Simulation summary

Nb$_{2}$Pt in I4/mcm, -0.8% biaxial strain in the (001) plane | HISS+SOC | calculated band gap E$_{g}$: 0.00 eV; vs experimental value: unstrained Nb2Pt (P42/mnm): band gap 0 eV (a metal, no gap)
HfO2 in P42/nmc | r2SCAN | modulus of rigidity (Hill average): 69.20 GPa | Young's modulus (Voigt–Reuss–Hill average): 186.7 GPa | C11: 407.7 GPa | C12: 252.8 GPa | C13: 68.88 GPa | C33: 328.4 GPa; vs experimental value: HfO2 (P21/c): shear modulus 109.2 GPa (powder, sonic resonance at room temperature); HfO2 (phase not stated): Young's modulus 220 GPa
W$_{3}$Ir$_{5}$ in Amm2, on the lattice of V3Ir5 | MACE-MPA-0 (machine-learned potential) (remark: without LO-TO splitting) | highest Γ-point phonon frequency: 214 1/cm
LaIrAs in I4$_{1}$md, +2% biaxial strain in the (100) plane, other dimensions held | revTPSS | DOS within ~0.2 eV of E$_{F}$: 0.581 states/eV per atom
WMoRh2 in I4/mmm | PET-OMAD-S (machine-learned potential) (remark: without LO-TO splitting) | highest Γ-point phonon frequency: 234 1/cm
AlPS2Se2 in C2 | PET-OMat-S+D3(BJ) (machine-learned potential) | ΔE$_{f}$: -0.50 eV/atom
K$_{2}$PdS$_{2}$ in Cmc2$_{1}$ | r2SCAN | ΔE$_{f}$: -1.08 eV/atom
layered perovskite strontium pyroniobate in Cmc2$_{1}$ | r²SCAN+rVV10 | average volume per atom: 13.7 Å^3/atom; vs experimental value: volume 13.58 Å³/atom (diffraction)